Simulation summary

compound	symmetry	system	theory	remark	result	expt.
B-O5Ta2	-	-1.2% biaxial strain in the (001) plane	GGA-PBEsol	-	volume 11.8 A^3/atom	unstrained O5Ta2 (Pmmm): volume = 12.73 Å³/atom (diffraction)
Na2ReMoO6	R-3	+3.6% shear strain between [1-100] and [0001]	vdW-DF-cx	-	density of electronic states g(E) within roughly 0.2 eV on either side of the Fermi level 0.274 states/eV per atom; energy difference ΔE with respect to the unstrained lattice 4.292 meV per atom; shear stress τ 3.703 GPa	-
AlGaO4Zn	Imma, #74	+1% biaxial strain in the (001) plane, other dimensions held	GGA-PBEsol	doubtful	harmonic average of the effective mass of holes over crystal directions 1.545 m₀	-
In3NP2	Pm, #6	-0.8% biaxial strain in the (001) plane	r²SCAN	-	energy difference ΔE with respect to the unstrained lattice 1.539 meV per atom; average in-plane stress (tensile positive) -1.340 GPa	-
HfN3TiZr	Imm2, #44	-0.8% uniaxial strain along [100]	r2SCAN+rVV10	-	density of electronic states g(E) within roughly 0.2 eV on either side of the Fermi level 0.385 states/eV per atom	-
CHf4N3	I4/mmm, #139	at 8 GPa	r²SCAN	-	density of electronic states g(E) within roughly 0.2 eV on either side of the Fermi level 0.238 states/eV per atom	-
Cs6Se6SnZn	Cm, #8	on the lattice of Cs6ZnSnS6	GGA-PBE	-	average electron effective mass 0.45 m₀	-
AgAuHgSiTe4	I-4, #82	-	GGA-PBE	-	calculated band gap 0.00 eV	-
Ba3BiP	P-6m2, #187	-	AM05	-	calculated band gap 0.31 eV	-
Hf5ZrN6	P2/m	-	r²SCAN	-	volume 11.6 A^3/atom	-
Al4Ba	I4/mmm, #139	-	r²SCAN	-	density of electronic states g(E) within roughly 0.2 eV on either side of the Fermi level 0.257 states/eV per atom	-
CaMn2Pb2	I4/mmm, #139	spins alternating (001) planes	GGA-PBE	-	total magnetic moment per atom 0.00 μ_B/atom	-
CdCl4Sn	C2/m, #12	-	DFT-LDA	-	calculated band gap 2.70 eV	-
Ge4SeSn4Te7	Cm, #8	-2.25% biaxial strain in the (100) plane	GGA-PBEsol	-	energy difference ΔE with respect to the unstrained lattice 6.545 meV per atom; average in-plane stress (tensile positive) -1.613 GPa	-
CdMgS5Zn3	R3m, #160	-	GGA-PBEsol	-	calculated Eg (direct) 1.453 eV	-
Zn2SnGeO6	R3	-3% biaxial strain in the (10-10) plane	GGA-PBE	-	calculated band gap 1.45 eV	-
N3Nb2Ta4	Cm, #8	+2% biaxial strain in the (001) plane, other dimensions held	GGA-PBEsol	-	density of electronic states g(E) within roughly 0.2 eV on either side of the Fermi level 0.385 states/eV per atom; energy difference ΔE with respect to the unstrained lattice 19.93 meV per atom; average in-plane stress (tensile positive) 11.98 GPa	-
GeO8Sc4	C2/m, #12	-	MACE-MPA-0 (machine-learned potential)	-	Hill-averaged shear modulus GH 52.91 GPa; E_VRH 137.7 GPa; ν (Hill average) 0.301; longitudinal sound speed in the polycrystalline material 6.869 km/s; transverse acoustic velocity vT in polycrystalline form 3.663 km/s; Debye temperature from elastic constants 527.5 K	-
GaInSSe	P-6m2, #187	-	PBEsol+D3(BJ)	-	harmonic average of the effective mass of holes over crystal directions 0.192 m₀	-
Bi4BrNO4	C2/m, #12	-	SevenNet-0 (machine-learned potential)	-	formation enthalpy -0.78 eV per atom	-
ordered WS1.5Se0.5	P-6m2, #187	P-6m2 order with 20% unlike pairs	PBE+D3(BJ)	-	calculated Eg (direct) 1.114 eV	-
CaFe2O6Pb	P4/mmm, #123	-	PET-OMat-S (machine-learned potential)	-	volume 11.7 A^3/atom	-
L10 FePt	P4/mmm	+0.8% biaxial strain in the (001) plane	DFT-LDA	-	total magnetic moment per atom 1.61 μ_B/atom	unstrained FePt (P4/mmm): net moment = 1.7 μB/atom
O6SnSr2Ti	Amm2, #38	on the lattice of Ba2TiSnO6	GGA-PBEsol	-	average electron effective mass 0.48 m₀	-
cubic LaFeO3	Pm-3m	-	revPBE	-	density of electronic states g(E) within roughly 0.2 eV on either side of the Fermi level 0.443 states/eV per atom; degree of spin polarisation around EF -51.96 %; highest spin moment of any atom 2.680 μ_B	LaFeO3 (orthorhombic perovskite, Pnma): ordered moment = 4.6 μB (for Fe)
LiNaO6Ta2	Cmmm, #65	-	GGA-PBEsol	-	calculated band gap 2.29 eV	-
AlLaSe3	R-3c, #167	-	PET-MAD-S 1.6 (machine-learned potential)	without LO-TO splitting	ω_max(Γ) 318 1/cm	-
Sb2SSeTe	R3m	-	PBE+D3(BJ)	-	Hill-averaged shear modulus GH 25.71 GPa; E_VRH 63.83 GPa; elastic stiffness coefficient c11 94.58 GPa; elastic stiffness coefficient c12 24.17 GPa; elastic stiffness coefficient c13 25.58 GPa; elastic stiffness coefficient c33 48.02 GPa	-
BiTiO3	Pm-3m	at 4 GPa	GGA-PBEsol	-	volume 11.8 A^3/atom	-
ordered Zr0.125Ti0.875N	P2/m, #10	+3.6% uniaxial strain along [001], other dimensions held	GFN1-xTB (tight binding)	-	energy difference ΔE with respect to the unstrained lattice 14.88 meV per atom; tension-positive uniaxial stress 12.23 GPa	-
ordered Sr0.5Ca0.5H2	Pmn2_1, #31	-	GGA-PBEsol	-	formation enthalpy -0.60 eV per atom	-
FePdPt2	Pmmm, #47	on the lattice of FePt2Ni	GGA-PBE	-	total magnetic moment per atom 0.90 μ_B/atom	-